Calculated properties

When tetragonal Cu2CdZnO4 in P4/mmm is calculated with MACE-MPA-0 (machine-learned potential), the lowest optical phonon frequency at Γ (imaginary shown as negative) is 75.06 cm^-1. We ran PBE on NaCl-type tin selenide (+2.4% (110) biaxial strain) and found that its cell volume per atom is 28.7 Å³/atom. When unstrained SnSe (Fm-3m) is measured, the volume is 27.27 Å³/atom (diffraction). We ran MACE-MPA-0 (machine-learned potential) on orthorhombic Ga3AlP2Sb2 in Amm2 and found that its compression modulus is 63 GPa. When tetragonal Li2TaAsO6 in P4/m is calculated with PET-OMAD-S (machine-learned potential) (remark: without LO-TO splitting), the ω_max(Γ) is 864 cm^-1. We ran PBEsol on cubic Laves phase TiCo2 (remark: doubtful) and found that its cell volume per atom is 11.7 Å³/atom. When TiCo2 (Fd-3m) is measured, the volume is 12.55 Å³/atom (diffraction). When rhombohedral Ce2BaSnO6 in R3 is calculated with r²SCAN, the ΔE_f is -2.97 eV per atom. We ran HSE06 on trigonal Cs2AgScCl6 in P-3m1 and found that its calculated lowest direct band-gap energy E_dir is 4.462 eV. When rhombohedral Mo2CoPdSi2 in R-3m is calculated with PBE, the electronic DOS in a window of about ±0.2 eV centered on the Fermi energy is 0.662 states/eV per atom. When a two-dimensional structure of ZrSnS4 (+3% in-plane uniaxial strain perpendicular to the shortest lattice vector) is calculated with PBEsol, the VBM depth below vacuum is 6.48 eV. When monoclinic BaCuVF7 in C2 is calculated with PBE+U, the highest spin moment of any atom is 1.870 Bohr magnetons. When Li3BiTe3 in R3c is calculated with PBEsol, the lowest optical phonon frequency at Γ (imaginary shown as negative) is 26.28 cm^-1 and the mean electronic dielectric constant ε_∞ is 8.977. When Cs2Se5 in P212121 is calculated with r²SCAN (remark: doubtful: it includes the strain energy of another functional's geometry), the ΔE_f is -0.73 eV per atom. When hexagonal ErV in P-6m2 is calculated with PBEsol, the calculated E_gap is 0.00 eV. We ran PBE on rhombohedral rhodium(III) sulfide in R-3c (under an applied pressure of 3 GPa) (remark: without LO-TO splitting) and found that its ω_max(Γ) is 425 cm^-1. We ran r²SCAN on tetragonal PbTiO3 in P4mm (-3% uniaxial strain along [100]) and found that its calculated E_gap is 2.31 eV. We ran PBE on triclinic Zn4SnGeSi2N8 in P1 and found that its cell volume per atom is 11.6 Å³/atom.